Simulation summary

Task: estimate the PBE result for Mg2Zn3Se5 (space group R3m).
Answer: volume per atom 25 Å^3/atom

Q: What does r²SCAN+rVV10 give for Ge<sub>2</sub>TeY<sub>2</sub> (space group R-3m, #166)?
A: The volume per atom is 25 Å^3/atom.

Task: estimate the r2SCAN result for LaNiGeN (space group P4/nmm).
Answer: volume per atom 16 Å^3/atom

Task: estimate the r2SCAN result for Cs<sub>4</sub>Mo<sub>3</sub>O<sub>18</sub>Re<sub>2</sub> (space group C2/c, #15).
Answer: volume per atom 21 Å^3/atom

Task: estimate the r2SCAN result for Be3PdS4 (space group P42/mmc).
Answer: volume per atom 16 Å^3/atom

Q: What does r2SCAN give for MnP-type PtGe (space group Pnma)?
A: The volume per atom is 16 Å^3/atom.
In experiments on it, the volume is 16.14 Å³/atom (diffraction).

Q: What does r2SCAN give for Cu<sub>4</sub>PS (space group R-3m, #166)?
A: The volume per atom is 14 Å^3/atom.

Task: estimate the r2SCAN result for Sb<sub>3</sub>Th<sub>4</sub> (space group I-43d, #220).
Answer: volume per atom 31 Å^3/atom

Q: What does r2SCAN give for In<sub>4</sub>Pt<sub>3</sub> (space group P4/mmm, #123)?
A: The volume per atom is 20 Å^3/atom.

Q: What does r2SCAN give for KPbF3 (space group R3c)?
A: The volume per atom is 19 Å^3/atom.

Task: estimate the r²SCAN+rVV10 result for BiNa<sub>2</sub>Sn (space group P4/mmm, #123).
Answer: volume per atom 27 Å^3/atom

Q: What does r2SCAN give for NaHfZrTe3 (space group R3m)?
A: The volume per atom is 26 Å^3/atom.

Task: estimate the r2SCAN result for Br<sub>4</sub>In<sub>2</sub>Mg (space group Fd-3m, #227).
Answer: volume per atom 36 Å^3/atom

Task: estimate the r2SCAN result for MgRa<sub>2</sub> (space group I4/mmm, #139).
Answer: volume per atom 55 Å^3/atom

Task: estimate the r2SCAN result for BNi<sub>6</sub>Si<sub>2</sub> (space group P-62m, #189).
Answer: volume per atom 10 Å^3/atom
In the lab, it shows a volume of 10.38 Å³/atom (diffraction).

Task: estimate the r²SCAN+rVV10 result for zinc metaborate (space group C2, #5).
Answer: volume per atom 10 Å^3/atom